DFT results

Calculations on the (110) surface of Ba2YNbO6 (Fm-3m) (5.9 Å film) with GGA-PBEsol yield a calculated energy gap of 2.4 eV. Experimentally, bulk Ba2YNbO6 (Fm-3m) has a band gap of 3.8 eV (powder, diffuse reflectance).
Calculations on a NiPtFe2(110) slab (Pmmm) (film 6.4 angstroms in thickness) with GGA-PBE yield a calculated energy gap of 0.0 eV.
Calculations on an atomically thin sheet of MoWS3Se (Cm) (1-layer slab) with vdW-DF-cx yield a calculated energy gap of 1.6 eV.
With HSE06@PBE, we obtain for ZnBeO2 (Cm) a calculated energy gap of 4.4 eV.
With HSE06+D3(BJ), we obtain for bismuth oxyselenide (I4/mmm) a calculated energy gap of 1.1 eV.
Calculations on TiSiO4 (Cmmm) with GGA-PBEsol yield a calculated energy gap of 1.1 eV.
With GGA-PBE, we obtain for a HfZrN2(110) slab (P4/mmm) (film 9.0 angstroms in thickness) a calculated energy gap of 0.0 eV.
With HSE06@PBE, we obtain for a SiGe(010) slab (Pmm2) (21.8 Å layer with hydrogen surface passivation) a calculated energy gap of 1.4 eV. In the lab, Si0.5Ge0.5 (alloy, amorphous) shows an optical gap of 1.45 eV (film, hydrogenated a-Si,Ge:H, about 50 at.% Ge, glow discharge, Tauc plot).
With HSE06@PBE, we obtain for beta-GaAlO3 (C2/m) a calculated energy gap of 4.8 eV. In experiments on GaAlO3 (alloy, R-3c), the band gap is 6.45 eV (film, XPS energy-loss onset).
With GGA-PBEsol, we obtain for Hf4N3 (I4/mmm) a calculated energy gap of 0.0 eV.
With GGA-PBEsol, we obtain for an atomically thin sheet of Nb2Ta2SSe7 (Cm) (2-layer stack) a calculated energy gap of 0.0 eV.
With GGA-PBE, we obtain for Al4GaAs5 (I-4) a calculated energy gap of 1.5 eV.